In2AlSb3 (Imm2) by r²SCAN → computed band gap 0.63 eV
ordered Ge0.5Si0.5O2 (C2) by HSE06@PBE → computed band gap 6.27 eV
F3 Li1 Na2 (P-3m1) by HSE06@PBE → computed band gap 8.77 eV
La1 Nb1 O8 Si2 (I-4m2), +2.4% equibiaxial strain in (100) by GGA-PBEsol → computed band gap 2.03 eV
Ruddlesden-Popper Sr2ZrO4 (I4/mmm), +2.4% biaxial strain in the (001) plane by HSE06@PBE → computed band gap 4.90 eV
zinc-blende InSb (F-43m), +1% equibiaxial strain in (111) by HSE (remark: doubtful: the gap is so narrow that the bands may be crossed or inverted) → computed band gap 0.04 eV [lab value: unstrained InSb (zincblende, F-43m): band gap 0.17 eV (300 K)]
Cd1 Cu1 Te3 Zn1 (Imm2), ε_[010] = -0.5%, uniaxial by GGA-PBEsol → computed band gap 0.00 eV
Ga4PAs3 (I-42m), -3% biaxial strain in the (001) plane by HSE06@PBE → computed band gap 1.38 eV [lab value: Ga4PAs3 (alloy, F-43m): band gap 1.72 eV (film, photoluminescence)]
alpha-FeSO4 (Cmcm), moments aligned ferromagnetically by HSE → computed band gap 3.87 eV
Cu2 Mg1 S2 Se1 (P3m1), at 2 GPa by GGA-PBE → computed band gap 0.00 eV
Al1 In5 Sb6 (P3m1), using the Ga5AlSb6 cell parameters by optB88-vdW → computed band gap 0.48 eV
Hg1 Pt3 (Pm-3m), +1.6% equibiaxial strain in (111) by GGA-PBEsol → computed band gap 0.00 eV
SnSi2 (Cm) by LDA → computed band gap 0.32 eV
Ba1 Se3 (P-42_1m), +2.25% equibiaxial strain in (001) by vdW-DF-cx → computed band gap 0.94 eV [lab value: unstrained Ba1 Se3 (P-421m): band gap 1.6 eV (powder, optical absorption edge)]
As4 Ge1 O1 Se1 Si3 (P1) by PBEsol0 → computed band gap 1.57 eV
ordered Ge0.4Si0.6 (C2/m) by r²SCAN → computed band gap 0.67 eV